Computed values

Compound & Symmetry & System & experiment & Functional & Remark & Result \\
\hline
tetragonal LaPtAlSi2(1 0 0) surface & I4mm & 6.5-Å-thick slab & - & DFT (r2SCAN) & - & density of states within about 0.2 eV of the Fermi energy 0.426 states/eV per atom \\
tetragonal Sc3Pd2Cu & P4/mmm & - & - & DFT (PBEsol) & without LO-TO splitting & top zone-centre optical mode 260 cm-1 \\
orthorhombic PbN3Br(0 1 0) surface & Pnma & 4.2-Å-thick slab & - & HISS & doubtful: it includes the strain energy of another functional's geometry & E_surf 0.07 J/m^2 \\
monoclinic FePd2Ni6(0 1 0) surface & C2/m & 7.1-Å-thick slab & - & DFT (r2SCAN) & - & net magnetization 0.95 μ_B/atom \\
rhombohedral BeZn3Se4(11-20) surface & R3m & 7.8-Å-thick slab & - & DFT (PBEsol) & - & ionization potential (IP) 5.79 eV \\
triclinic MgGaAlSe2Te2 & P1 & Bi on the Se site (site 1 of 2), sublattice concentration 1/10 & - & hybrid DFT (HSE06) & - & substitution energy 2.56 eV \\
monoclinic Hf6ZrNbN8 & Cm & neutral vacancy on the N sublattice (site 7 of 8), 48-site supercell & - & DFT (r2SCAN) & - & average outward movement of the atoms coordinating the defect site 0.027 Å \\
Hf4ZrC5 & I4/m & (001) surface, 9.2 Å film & - & DFT (r2SCAN) & - & E_surf 1.87 J/m^2 \\
orthorhombic YB & Cmcm & - & - & DFT (r2SCAN) & - & density of states within about 0.2 eV of the Fermi energy 0.615 states/eV per atom; mean Fermi velocity ⟨vF⟩ 4.522 10⁵ m/s \\
orthorhombic Hf2Zn3Ga & Fmmm & Al on the Zn site (site 2 of 2), sublattice concentration 1/18 & - & DFT (LDA) & - & density of states within about 0.4 eV of the Fermi energy 0.424 states/eV per atom \\
trigonal Zr6CN & P-31c & neutral N interstitial, 32-site supercell & - & DFT (r2SCAN) & - & maximum displacement of a host atom from its unrelaxed position 0.111 Å \\
stannite-type Cu2ZnSnSe4 & - & Cr on the Cu site, sublattice concentration 1/8 & undoped Cu2ZnSnSe4 (I-4): band gap = 1.0 eV & hybrid DFT (HSE06) & doubtful: the moment doesn't fit the electron count, so bands are partly filled on this k-mesh & calculated largest energy gap near the Fermi level 0.200 eV; calculated E_gap (HOMO-LUMO) 0.000 eV; total spin magnetic moment of the cell 4.75 μB; maximum local spin moment 3.981 μB \\
hexagonal LiNbTe2 & P6_3/mmc & neutral antisite Nb on the Te sublattice, 32-site supercell & - & DFT (PBEsol) & - & average outward movement of the atoms coordinating the defect site 0.053 Å; maximum displacement of a host atom from its unrelaxed position 0.184 Å \\
triclinic Pt2Cu13 & P-1 & - & - & DFT (PBEsol) & - & density of states within about 0.4 eV of the Fermi energy 0.334 states/eV per atom; isotropic shear modulus μ (Hill approximation) 57.23 GPa; Hill Young's modulus EH 155.5 GPa; ν (Hill average) 0.358; longitudinal acoustic velocity (polycrystalline average) 4.788 km s⁻¹; shear sound speed (polycrystalline) 2.249 km s⁻¹ \\
trigonal Sc3Sb2S(11-20) surface & P-3m1 & 7.8-Å-thick slab & - & HSEsol+SOC & - & calculated band-gap energy 0.00 eV \\
tetragonal AgAl8 & I4/mmm & - & - & hybrid DFT (HSE06) & - & calculated band-gap energy 0.00 eV \\
monoclinic Cd2SnBr6 & C2/m & 2D sheet, 2 monolayers & - & HSE06+D3 & - & mean nearest-neighbour distance 2.814 Å; vertical height h between the lowest and highest atoms 9.853 Å; average layer-to-layer distance 6.533 Å \\
tetragonal CuInSn(1 0 1) surface & P4_2/mmc & 14.6-Å-thick slab & - & r2SCAN+SOC & doubtful & density of states within about 0.2 eV of the Fermi energy 0.356 states/eV per atom \\
LaCoIr & Imma & Pt substituting for Co, 12.5% Pt & - & DFT (PBEsol) & - & density of states within about 0.4 eV of the Fermi energy 1.074 states/eV per atom \\
rhombohedral Ba2CuZn(11-20) surface & R3m & 4.5-Å-thick slab & - & hybrid DFT (HSE06) & doubtful: it includes the strain energy of another functional's geometry & E_surf 0.45 J/m^2 \\
CrB-type TaB & - & - & - & hybrid DFT (HSE06) & - & density of states within about 0.4 eV of the Fermi energy 0.175 states/eV per atom \\
trigonal Mg2SeI2 & P-3m1 & 2D sheet, 2 monolayers & - & SevenNet-l3i5+D3(BJ) (machine-learned potential) & - & cleavage energy Ecl 0.24 J/m^2 \\
ZrTi2SnS8 & P2/m & Nb substituting for Sn, 1 in 4 & - & HSE06+D3(BJ) & - & calculated largest energy gap near the Fermi level 0.539 eV; calculated E_gap (HOMO-LUMO) 0.000 eV \\
monoclinic YSc3Al4N8 & Cm & neutral vacancy on the Sc sublattice (site 2 of 3), 64-site supercell & - & hybrid DFT (HSE06) & - & calculated largest energy gap near the Fermi level 2.096 eV; calculated E_gap (HOMO-LUMO) 0.000 eV \\
Au2Ag3Zn6 & - & (001) film, about 10 Å thick (on the ordered crystal's own axes) & - & DFT (LDA) & doubtful & density of states within about 0.2 eV of the Fermi energy 0.312 states/eV per atom \\
rock-salt ZrN & - & vanadium on the Zr site, V doping level: 6.25% & - & DFT (r2SCAN) & - & density of states within about 0.4 eV of the Fermi energy 0.343 states/eV per atom; total spin magnetic moment of the cell 0.000 μB; maximum local spin moment 0.000 μB \\
tetragonal CoGaGe(1 0 0) surface & P4/nmm & 3.9-Å-thick slab & - & hybrid DFT (HSE06) & doubtful & WF 4.55 eV \\
orthorhombic Mn2PtNi9 & Cmmm & neutral antisite Pt on the Ni sublattice (site 4 of 4), 24-atom supercell, referenced to the pure elements & - & DFT (LDA) & doubtful: it includes the strain energy of another functional's geometry & formation energy E_f -0.53 eV \\
tetragonal Zr2Si(1 0 0) surface & I4/mmm & 7.7-Å-thick slab & - & r2SCAN+rVV10 & - & E_surf 2.15 J/m^2 \\
tetragonal VHfTaC3(1 0 0) surface & I4mm & 9.4-Å-thick slab & - & HISS+SOC & - & calculated band-gap energy 0.00 eV \\
orthorhombic BaCd2 & Imma & Rb on the Ba site, sublattice concentration 1/8 & - & DFT (PBEsol) & - & substitution energy 1.11 eV \\
monoclinic Y3BiTe2(1 0 0) surface & C2/m & 12.3-Å-thick slab & - & DFT (PBEsol) & - & WF 3.41 eV \\